Task: estimate the r2SCAN result for Mn40Fe15Be in P1.
Answer: mass density 7.04 g/cm³, energy above the convex hull of competing phases 101 meV/atom, cohesive energy (E_coh) 3.53 eV atom⁻¹ and DOS at the Fermi level 0.75 per eV per atom

Task: estimate the r2SCAN result for ZnBe₄S₅ in I4̄.
Answer: vertical energy gap from the conduction band edge to the next band up 1.23 eV, smallest energy separation to the next band among states near the valence band maximum 0.00 eV, smallest principal effective mass of holes 0.75 mₑ, mh* along the heaviest direction 0.77 mₑ, magnitude of the exchange splitting of the valence band edge 0.00 eV and splitting between the top two valence bands at the VBM 0.00 eV

Task: estimate the r²SCAN+rVV10 result for the CsScO₂ (101̄7) surface in R3̄m.
Answer: surface formation energy 0.41 J/m^2

Q: What does r2SCAN give for Pd₃Cu₄ in R3̄m?
A: The mass density is 10.45 g/cm³, the energy above the convex hull of competing phases is 28 meV/atom, the cohesive energy (E_coh) is 4.08 eV atom⁻¹ and the DOS at the Fermi level is 0.35 per eV per atom.

Task: estimate the r2SCAN result for the Zn(SH)₂ (131) surface in Fdd2.
Answer: surface formation energy 0.33 J/m^2

Task: estimate the r2SCAN result for LiNi₇Mo₈O₃₂ in Pm.
Answer: E_form -1.85 eV atom⁻¹

Q: What does r2SCAN give for ZnW6O12 in R-3?
A: The total magnetic moment per atom is 0.00 μB/atom.

Q: What does r²SCAN+U give for K₂CuCrF₆ in Fm3̄m?
A: The shear modulus μ is 17 GPa and the Young modulus is 47 GPa.

Q: What does r²SCAN+rVV10 give for CuPTe₂ in C2/c?
A: The total magnetic moment per atom is 0.00 μB/atom.

Task: estimate the HSE06 result for La₄PtSe₃ in Cmmm.
Answer: calculated E_gap 0.00 eV

Task: estimate the r2SCAN result for the (111) surface of Ti2Al5Ge in P-4m2.
Answer: surface formation energy 1.64 J/m^2

Q: What does r²SCAN+rVV10 give for BaLu2Te4 in Pnma?
A: The shear modulus μ is 26 GPa and the Young modulus is 65 GPa.

Task: estimate the BEEF-vdW, on RPBE's structures result for the Ti₁₇Ta₃PtAu₁₁C₁₆ (0001) surface in P3̄m1 (slab: large).
Answer: ΔE_ads of H* (DFT, BEEF-vdW) -0.21 eV, BEEF-vdW-computed energy of adsorption for OH 0.64 eV and BEEF-vdW adsorption energy difference E_ads(H) − E_ads(OH) -0.85 eV

Task: estimate the r2SCAN result for the CaIr₂Si₂ (102) surface in Pnma.
Answer: surface formation energy 1.50 J/m^2

Task: estimate the r²SCAN+rVV10 result for zincblende calcium telluride (non-spin-polarized).
Answer: average volume per atom 43.8 Å³/atom
Experimentally, CaTe (Fm-3m) has a volume of 31.93 Å³/atom (diffraction).

Q: What does r²SCAN+D4 give for GeSb6Te2 in P-3m1?
A: The calculated E_gap is 0.00 eV.

Task: estimate the a learned potential (on structures that it relaxed and DFT didn't) result for Y2Ni2O7 in Fd-3m (ion: O, by: vacancy, directions: 3).
Answer: O vacancy migration barrier for 3D diffusion (machine-learning potential) 1.13 eV

Q: What does r2SCAN give for the WGe (001) surface in P4/mmm (remark: on the second side of (001), next to Ge)?
A: The energy barrier for dissociating gaseous H₂O on the surface (r²SCAN) is 0.27 eV, the dissociation barrier of adsorbed H₂O (r2SCAN) is 0.54 eV, the energy of the H₂O dissociation transition state with the r2SCAN functional is 0.27 eV and the final-state energy for H₂O dissociation onto adjacent sites (r2SCAN) is -0.74 eV.

Task: estimate the r2SCAN result for MnCr₂N₃ in P6₃22.
Answer: mass density 6.17 g/cm³, energy above the convex hull of competing phases 75 meV/atom, cohesive energy (E_coh) 4.79 eV atom⁻¹ and DOS at the Fermi level 0.18 per eV per atom

Task: estimate the HSE06 result for CdZn2BeS4 in I-42m.
Answer: calculated minimum direct band gap 3.53 eV

Q: What does r²SCAN+rVV10 give for Cs₂Ca₂BiSb in P2₁/m?
A: The shear modulus μ is 14 GPa and the Young modulus is 36 GPa.

Task: estimate the HSE06 with spin-orbit coupling where it matters, at 300 K result for Ag₄SnGe₃P₄H₁₂I₈Br₄ in P1 (carriers: holes).
Answer: valence-band DOS effective mass md* from HSE06 0.69 mₑ

Task: estimate the r²SCAN+rVV10 result for the Cs₂AuH₂ (001) surface in P4/mnc.
Answer: surface formation energy 0.13 J/m^2

Q: What does PBEsol give for BaZrN₂ in P4/nmm?
A: The shear modulus μ is 40 GPa and the Young modulus is 108 GPa.